Simulation summary

When Lu2NBr2 in P-3m1 is calculated with rev-vdW-DF2, the energy of formation is -1.77 eV per atom.
When InGaTe2 in Pm is calculated with HSE06+D3, the energy of formation is -0.37 eV per atom.
We ran r2SCAN on BaTiSi3O9 in P6_3 and found that its energy of formation is -3.17 eV per atom.
When TaPt6Sb in P2_1/m is calculated with r2SCAN, the energy of formation is -0.43 eV per atom.
We ran PBEsol on LaThP2 in P4/mmm and found that its energy of formation is -1.57 eV per atom.
When SrRh2B2 in I4/mmm is calculated with r2SCAN, the energy of formation is -0.61 eV per atom.
When Sc2B2N in R-3m is calculated with r2SCAN, the energy of formation is -1.39 eV per atom.
We ran HSE06+D3 on TaNbO4Br2 in Cm and found that its energy of formation is -2.21 eV per atom.
We ran r2SCAN on LiNiSb in R-3m and found that its energy of formation is -0.42 eV per atom.
When W3Be2B2 in Immm is calculated with r2SCAN, the energy of formation is -0.31 eV per atom.
When Ba3PtN in Cmcm is calculated with PBEsol, the energy of formation is -0.52 eV per atom.
When Rb3LuF6 in I4/mmm is calculated with r²SCAN+rVV10, the energy of formation is -3.47 eV per atom.
When TlAl2AsSe6 in P1 is calculated with r²SCAN+rVV10, the energy of formation is -0.59 eV per atom.
We ran r2SCAN on Rb3LuGe3O9 in C2 and found that its energy of formation is -2.22 eV per atom.
We ran r2SCAN on HfZrB2 in Amm2 and found that its energy of formation is -0.75 eV per atom.
We ran r2SCAN on Na5As2H in Amm2 and found that its energy of formation is -0.44 eV per atom.
When LuIrP in Pnma is calculated with r2SCAN, the energy of formation is -1.24 eV per atom.
We ran r2SCAN on Th3InN in Pm-3m and found that its energy of formation is -0.84 eV per atom.
When Na2TeO4 (phase not stated) is measured, the formation enthalpy is -1270.7 kJ/mol, or -1.8814 eV/atom (298 K). When sodium tellurate(VI) in Pbam is calculated with r2SCAN, the energy of formation is -1.55 eV per atom.
When HfTiO4 (orthorhombic alpha-PbO2 type, disordered, Pbcn) is measured, the formation enthalpy is -2034 kJ/mol, or -3.513 eV/atom (powder, 298 K, oxide-melt solution calorimetry with tabulated oxide enthalpies). We ran r2SCAN on hafnium titanate in P2/c and found that its energy of formation is -3.55 eV per atom.
When NbMoTe in P4/nmm is calculated with vdW-DF-cx, the energy of formation is -0.15 eV per atom.
Experiment gives CuZn3 (phase not stated) a formation enthalpy of -30.1 kJ/mol (298 K). We ran r2SCAN on CuZn3 in Pnma and found that its energy of formation is -0.08 eV per atom.
We ran r²SCAN+D4 on NbSe2Br2 in C2/m and found that its energy of formation is -0.91 eV per atom.
When CaAg2 (KHg2 type, Imma) is measured, the formation enthalpy is -72.31 kJ/mol (solution calorimetry). When CaAg2 in P63/mmc is calculated with r2SCAN, the energy of formation is -0.26 eV per atom.